Computed values

## C1 Ge1 Si2 (P3m1)
GGA-PBEsol results
electronic density of states near the Fermi level (within about 0.2 eV): 0.262 states/eV per atom

## ZnSiO3 (C2/m), -2.25% uniaxial strain along [010]
GLLB-SC results
remark: doubtful
hole effective mass (harmonic mean over directions): 1.378 m0

## Mo3 Re1 S8 (P-6m2), (0001) biaxial strain, ε = -1%
PBE+D3(BJ) results
remark: doubtful
maximum local spin moment: 0.000 μB

## Nb1 P1 (P-6m2)
GGA-PBE results
electronic density of states near the Fermi level (within about 0.2 eV): 0.267 states/eV per atom
mean magnitude of the group velocity on the Fermi surface: 3.059 10⁵ m/s

## N5 Ta1 Ti4 (Immm)
SevenNet-0 (machine-learned potential) results
softest optical mode frequency at q = 0 (negative if unstable): 92.29 cm-1

## Fe1 In1 Mn1 O4 (Imma)
PBE+U results
unit-cell parameter a: 6.195 Å
b-axis lattice constant: 6.380 Å
c-axis lattice parameter: 8.927 Å

## S3 Sn2 Zn1 (P-3m1)
PET-OMAD-S (machine-learned potential) results
remark: without LO-TO splitting
highest optical phonon frequency at Γ: 257 cm-1

## Li4CoZnIn2 (R3m), +0.8% biaxial strain in the (10-10) plane
WC results
V/N: 15 Å³ per atom

## Co2B (I4/mcm), +3% biaxial strain in the (001) plane
DFT-LDA results
remark: doubtful
net magnetic moment μ: 0.5 μB per atom
measured: unstrained Co2B (I4/mcm): saturation moment per atom = 0.507 μB (printed per 3d atom)

## Ce3 O8 Zr1 (C2/c)
SevenNet-0+D3(BJ) (machine-learned potential) results
V/N: 13 Å³ per atom

## Ba1 O6 Sr1 Ta2 (P4/mmm)
GGA-PBE results
electronic density of states near the Fermi level (within about 0.2 eV): 0.252 states/eV per atom

## Cd1 Hg6 Se2 Te5 (R3m)
MACE-MPA-0 (machine-learned potential) results
ΔH_f: -0.2 eV/atom

## Ga2 La1 Pd1 (Cmmm)
GGA-PBE results
unit-cell parameter a: 4.332 Å
b-axis lattice constant: 18.49 Å
c-axis lattice parameter: 4.336 Å
density: 7.359 g/cm3
average nearest-neighbour interatomic distance: 2.734 Å
minimum distance from Ga to its nearest neighbors: 2.519 Å

## KCrO2 (C2/m)
HSE results
calculated E_g: 4.7 eV

## CuAu-I ordered In0.5Ga0.5As
DFT-LDA results
softest optical mode frequency at q = 0 (negative if unstable): 59.01 cm-1

## Sn5C3 (P-43m)
GGA-PBEsol results
density: 6.555 g/cm3
average nearest-neighbour interatomic distance: 2.317 Å
unit-cell parameter a: 5.423 Å
average distance from the Sn site to its 4 nearest neighbors: 2.407 Å

## MgLa2TiO6 (P21/c)
MACE-MPA-0+D3(BJ) (machine-learned potential) results
V/N: 12 Å³ per atom
measured: volume = 12.10 Å³/atom (diffraction)

## fluorite-type CoSi2 (Fm-3m), -2.25% biaxial strain in the (110) plane, other dimensions held
GFN1-xTB (tight binding) results
softest optical mode frequency at q = 0 (negative if unstable): 344.0 cm-1

## Al3 N5 Y2 (Immm)
GGA-PBEsol results
V/N: 11 Å³ per atom

## ordered InAs0.75Sb0.25 (Cm), (001) biaxial strain, ε = -1%
PET-OMat-S (machine-learned potential) results
strain energy per atom: 1.564 meV/atom
average in-plane stress (σ_xx + σ_yy)/2 (tensile > 0): -0.803 GPa

## ordered Si0.5Ge0.5 (Pmm2), (001) biaxial strain, ε = +0.8%
GFN1-xTB (tight binding) results
V/N: 23 Å³ per atom

## Al1 La2 O6 Sc1 (R-3), under uniaxial strain of +0.5% in the [1-100] direction
GGA-PBE results
V/N: 12 Å³ per atom

## ordered AlAs0.5Sb0.5 (R3m)
optB88-vdW results
S-wave velocity of the polycrystalline material: 2.994 km/s
Θ_D (elastic): 330.1 K

## ordered Sn0.5Si0.5O2 (Cmmm)
RPBE results
V/N: 11 Å³ per atom

## MoSSe (P3m1), on the lattice of HfSSe
DFT-LDA results
calculated E_g: 0.0 eV
measured: MoSSe (Janus 1H monolayer, P3m1): optical gap = 1.75 eV (monolayer, 77 K, photoluminescence)

## B4 N3 P1 (Cm)
WC results
average electron effective mass: 0.43 m0

## chalcopyrite CuAlTe2, under uniaxial strain of -2.4% in the [110] direction
GGA-PBEsol results
softest optical mode frequency at q = 0 (negative if unstable): 53.88 cm-1

## C3 Ge2 Pb5 (P3m1), under an applied pressure of 1 GPa
r²SCAN results
remark: doubtful
longest Pb bond length in the first coordination shell: 3.594 Å

## Nd2NiO4 (Fmmm)
CHGNet 0.3.0 (machine-learned potential) results
V/N: 13 Å³ per atom
measured: Nd2NiO4 (Cmce): volume = 13.00 Å³/atom (diffraction)

## VCr3C4 (Pmmm)
PET-OMat-S (machine-learned potential) results
V/N: 9 Å³ per atom

## La1 Nb2 O8 Sc1 (I-4)
AM05 results
hole effective mass (harmonic mean over directions): 1.721 m0

## gamma-Ge3N4 (Fd-3m)
DFT-LDA results
calculated E_g: 2.1 eV